Q: What does r2SCAN give for NaHg in Cmmm?
A: The cell volume per atom is 25.1 A^3/atom.
As measured, NaHg (Cmcm) has a volume of 25.26 Å³/atom (diffraction).